Relaxed structures from a DFT study of anatase TiO2 (I41/amd) with Ce on 1.56% of the Ti sites (4.6×10²⁰ cm⁻³); periodic array of neutral dopants, at the undoped r2SCAN lattice

They can include metastable forms, forms that only their symmetry keeps from distorting, and reference structures, such as a clean host or a free molecule. Many lattices were held, and may come from another functional.

A doped cell (1 Ce, 128 O and 63 Ti atoms), relaxed in r2SCAN on the undoped crystal's lattice:
192
Lattice="-7.5551 -7.5551 9.58 -7.5551 7.5551 -9.58 7.5551 -7.5551 -9.58" pbc="T T T"
Ti 0.07 -0.944 -17.93
O 0.065 -0.944 -15.88
Ti -1.835 -0.944 -15.436
O -1.865 -2.844 -15.12
O 1.919 -2.844 -15.149
O -1.865 0.956 -15.12
O -1.844 -0.944 -13.494
Ti 1.873 -2.848 -13.172
Ti -1.892 -2.861 -13.143
Ti -1.892 0.972 -13.143
O -0.007 -2.867 -12.759
O -3.778 -2.83 -12.749
O -3.778 0.941 -12.749
O -5.665 -2.854 -11.163
O -1.89 -2.854 -11.163
O 1.878 -2.803 -11.196
O -5.665 0.965 -11.163
O -1.89 0.965 -11.163
O -5.668 4.728 -11.179
Ti -3.778 -6.615 -10.764
Ti -3.778 -2.836 -10.761
Ti 0.003 -2.836 -10.77
Ti -3.778 0.947 -10.761
O 3.778 -4.656 -10.465
O -3.778 -4.728 -10.362
O 0.013 -4.727 -10.368
O -3.778 -0.944 -10.367
O -0.018 -0.944 -10.372
O -3.778 2.839 -10.362
O 3.778 -6.454 -8.949
O -7.539 -6.612 -8.788
O -3.778 -6.612 -8.777
O -0.016 -6.612 -8.788
O -7.555 -2.835 -8.789
O -3.778 -2.833 -8.782
O 0 -2.835 -8.789
O -7.555 0.946 -8.789
O -3.778 0.945 -8.782
O -7.539 4.723 -8.788
Ti -3.778 -8.499 -8.361
Ti -0.07 -8.499 -8.35
Ti -7.56 -4.727 -8.382
Ti -3.778 -4.724 -8.375
Ti 0.005 -4.727 -8.382
Ti 3.778 -4.652 -8.415
Ti -7.557 -0.944 -8.39
Ti -3.778 -0.944 -8.382
Ti 0.002 -0.944 -8.39
Ti -7.56 2.838 -8.382
Ti -3.778 2.835 -8.375
O -5.668 -4.722 -7.976
O -1.887 -4.722 -7.976
O 1.89 -4.705 -7.977
O -5.667 -0.944 -7.983
O -1.888 -0.944 -7.983
O -5.668 2.834 -7.976
O -5.645 -8.499 -7.946
O -1.91 -8.499 -7.946
O 1.732 -8.499 -7.816
O 5.823 -8.499 -7.816
O -3.778 -8.499 -6.377
O -7.561 -4.735 -6.397
O -3.778 -4.704 -6.393
O 0.005 -4.735 -6.397
O 3.778 -4.743 -6.415
O -7.561 -0.944 -6.403
O -3.778 -0.944 -6.398
O 0.006 -0.944 -6.403
O -7.561 2.847 -6.397
O -3.778 2.816 -6.393
O -0.065 -8.499 -6.3
O 3.778 -8.499 -6.141
Ti -9.448 -4.719 -5.987
Ti -5.669 -4.725 -5.995
Ti -1.886 -4.725 -5.995
Ti 1.893 -4.719 -5.987
Ti -9.448 -0.944 -6.001
Ti -5.669 -0.944 -6.004
Ti -1.886 -0.944 -6.004
Ti -9.448 2.831 -5.987
Ti -5.669 2.836 -5.995
Ti -5.647 -8.499 -5.93
Ti -1.908 -8.499 -5.93
Ti 1.835 -8.499 -5.856
O -1.919 -10.399 -5.569
O -5.636 -6.6 -5.569
O -1.919 -6.6 -5.569
O -9.45 -2.835 -5.586
O -5.687 -2.832 -5.602
O -1.868 -2.832 -5.602
O 1.895 -2.835 -5.586
O -9.45 0.946 -5.586
O -5.687 0.944 -5.602
O -1.868 0.944 -5.602
O 1.865 -10.399 -5.54
O 1.865 -6.599 -5.54
O -5.678 -8.499 -3.972
O -1.877 -8.499 -3.972
O -9.467 -4.705 -3.99
O -5.7 -4.715 -4.006
O -1.855 -4.715 -4.006
O 1.912 -4.705 -3.99
O -9.462 -0.944 -4.016
O -5.663 -0.944 -4.016
O -1.892 -0.944 -4.016
O -9.467 2.816 -3.99
O -5.7 2.826 -4.006
O 1.844 -8.499 -3.914
Ti -1.873 -10.403 -3.592
Ti 1.892 -10.416 -3.563
Ti -5.682 -6.595 -3.592
Ti -1.873 -6.595 -3.592
Ti 1.892 -6.583 -3.563
Ti -9.454 -2.823 -3.592
Ti -5.694 -2.83 -3.622
Ti -1.861 -2.83 -3.622
Ti 1.899 -2.823 -3.592
Ti -9.454 0.934 -3.592
Ti -5.694 0.941 -3.622
Ti -1.861 0.941 -3.622
O -3.778 -2.878 -3.271
O -3.778 0.989 -3.271
O -3.778 -10.4 -3.213
O 0.007 -10.422 -3.179
O -7.562 -6.577 -3.179
O -3.778 -6.599 -3.213
O 0.007 -6.577 -3.179
O -11.333 -2.815 -3.169
O -7.572 -2.81 -3.195
O 0.017 -2.81 -3.195
O -11.333 0.926 -3.169
O -7.572 0.921 -3.195
O -1.878 -10.358 -1.616
O -5.677 -6.641 -1.616
O -1.878 -6.641 -1.616
O -5.678 -2.857 -1.645
O -1.878 -2.857 -1.645
O -9.442 -2.827 -1.599
O -13.223 0.938 -1.599
O -9.442 0.938 -1.599
O -5.678 0.968 -1.645
O -1.878 0.968 -1.645
Ti -3.778 -10.369 -1.255
Ti -3.778 -6.63 -1.255
Ti -3.778 -2.887 -1.329
Ti -3.778 0.998 -1.329
Ti -0.003 -10.391 -1.19
Ti -7.552 -6.608 -1.19
Ti -0.003 -6.608 -1.19
Ti -11.333 -2.829 -1.184
Ti -7.558 -2.829 -1.198
Ti 0.002 -2.829 -1.198
Ti -7.558 0.94 -1.198
O -3.778 -0.944 -1.044
O -3.778 -4.787 -0.885
O -0.013 -12.282 -0.788
O -3.778 -8.499 -0.808
O 0.018 -8.499 -0.792
O -7.542 -4.716 -0.788
O -0.013 -4.716 -0.788
O -11.333 -0.944 -0.774
O -7.534 -0.944 -0.77
O -0.021 -0.944 -0.77
O -3.778 -2.99 0.631
O -3.778 -10.367 0.761
O -7.555 -6.609 0.791
O -3.778 -6.632 0.761
O -11.333 -2.832 0.803
O -7.572 -2.832 0.792
Ti -3.778 -8.499 1.176
Ti -3.778 -4.792 1.165
Ti -7.55 -4.717 1.197
Ce -3.778 -0.944 1.197
O -1.89 -12.261 1.603
O -5.665 -8.499 1.592
O -1.89 -8.499 1.592
O -9.442 -4.722 1.604
O -5.665 -4.738 1.603
O -1.89 -4.738 1.603
O -3.778 -8.499 3.169
O -7.55 -4.708 3.183
O -3.778 -4.701 3.165
Ti -5.662 -8.499 3.579
Ti -9.441 -4.719 3.585
Ti -5.662 -4.724 3.593
O -5.66 -6.609 3.994
O -5.648 -8.499 5.564
O -9.41 -4.729 5.574
O -5.643 -4.739 5.59
Ti -5.656 -6.621 5.987
O -7.538 -6.634 6.385
Ti -7.553 -6.615 8.382
